Computed values

When orthorhombic Sn2CdMgSe4 (No. 65) (-1.6% [001] uniaxial strain) is calculated with GGA-PBE, the volume per atom is 25 Å³ per atom.
We ran PET-OMat-S (machine-learned potential) on hcp Co (P63/mmc) (at 5 GPa) and found that its volume per atom is 10 Å³ per atom. In the lab, Co (P63/mmc) at ambient pressure shows a volume of 11.08 Å³/atom (diffraction).
When Sr2ZnBi2 (Ibam) (+1.2% uniaxial strain along [001]) is calculated with PBE+D3, the volume per atom is 34 Å³ per atom.
We ran GGA-PBEsol on tetragonal PbZrBa2O6 (No. 123) (-1.2% equibiaxial strain in (001)) and found that its volume per atom is 15 Å³ per atom.
We ran PET-MAD-S 1.6 (machine-learned potential) on trigonal Zn3MgO4 (No. 156) (+2% [0001] uniaxial strain) and found that its volume per atom is 12 Å³ per atom.
We ran DFT-LDA on BaSn3O4 (Cm) and found that its volume per atom is 17 Å³ per atom.
When tetragonal MnKRb2F7 (No. 127) is calculated with PBE+U, the volume per atom is 18 Å³ per atom.
When B2 NiAl (Pm-3m) is calculated with AM05, the volume per atom is 12 Å³ per atom. In the lab, NiAl (Pm-3m) shows a volume of 11.96 Å³/atom (diffraction).
We ran PET-OMat-S (machine-learned potential) on orthorhombic Na6Cl5I (No. 65) and found that its volume per atom is 25 Å³ per atom.
When tetragonal PbCu2GeSe4 (No. 82) (-4.5% equibiaxial strain in (001)) is calculated with GGA-PBE, the volume per atom is 25 Å³ per atom.
We ran r²SCAN on zinc-blende InP and found that its volume per atom is 26 Å³ per atom. Experiment gives it a volume of 25.41 Å³/atom (diffraction).
We ran GGA-PBEsol on wurtzite BeSe (P63mc) (-1.5% biaxial strain in the (0001) plane) and found that its volume per atom is 17 Å³ per atom.
When Fe3Co5 (Amm2) (-1.2% biaxial strain in the (001) plane) is calculated with GGA-PBEsol, the volume per atom is 11 Å³ per atom.
We ran MACE-MPA-0 (machine-learned potential) on RuNbO4 (Cmmm) (-2.4% uniaxial strain along [010]) and found that its volume per atom is 12 Å³ per atom.
When rhombohedral Ti4C3 (No. 166) is calculated with PET-OMat-S (machine-learned potential), the volume per atom is 13 Å³ per atom.
We ran MACE-MPA-0 (machine-learned potential) on rutile VO2 and found that its volume per atom is 10 Å³ per atom. As measured, it has a volume of 9.77 Å³/atom (diffraction).